Compound & Symmetry & Case & Method & Remark & Result & measured \\
\hline
CuBC4N4 & P-43m & -2.4% biaxial strain in the (001) plane & DFT (LDA) & - & direction-averaged optical dielectric constant 3.197; directionally averaged long-wavelength refractive index 1.788; refractive index difference ne − no 0.048 & - \\
Al₃As₂Sb & I4̄m2 & (001) in-plane biaxial strain of -4.5%, no out-of-plane cell relaxation & DD-r2SCANH & - & calculated bandgap energy 1.55 eV & - \\
MgAl2O4 spinel & Fd-3m & - & DFT-r2SCAN & without LO-TO splitting & highest-frequency Γ mode without LO–TO splitting 770 cm⁻¹ & highest zone-centre phonon 768 cm⁻¹ (cubic spinel, single crystal, confocal Raman) \\
Ti₃ZnAl₃Si₂ & P6̄2m & - & PET-OMat-S (machine-learned potential) & - & single-crystal elastic constant C44 65.22 GPa; polycrystalline Poisson's ratio ν (Hill average) 0.313; polycrystalline longitudinal sound velocity 6.687 km s⁻¹; isotropic aggregate VS 3.488 km s⁻¹; Debye temperature from elastic constants 468.0 K & - \\
ZrTeHBr & R3m & fixed ZrTeHI cell & BEEF-vdW & - & calculated Eg^dir 1.772 eV & - \\
chalcopyrite MgSiAs2 & I-42d & -3% biaxial strain in the (110) plane, other dimensions held & DFT-r2SCAN & - & elastic strain energy 20.86 meV per atom; average in-plane stress (tensile positive) -4.992 GPa & - \\
LiCu₂VSeS₃ & Cm & - & DFT-PBEsol & doubtful & mh* (harmonic average over directions) 0.781 m₀ & - \\
MgCd₃S₃Se & Pm & - & DFT-r2SCAN & - & average distance from S to its 4 nearest neighbors 2.526 Å & - \\
CaAg₂GeS₄ & I222 & [100] axis strained uniaxially by +0.75% & DFT-HSE06 & - & longest Ca–X distance (X = first-shell neighbor) 2.885 Å & - \\
MgTlCl₃ & Pm3̄m & - & TPSS & - & calculated bandgap energy 4.44 eV & - \\
WC-type ZrS & P6̄m2 & biaxially strained by +2% in the (101̄0) plane & HISS & - & min. optical phonon freq. at Γ (imag. as negative) 303.9 cm⁻¹ & - \\
CdMg₂Se₃ & Immm & - & SG4 & - & ΔHf -0.96 eV atom⁻¹ & - \\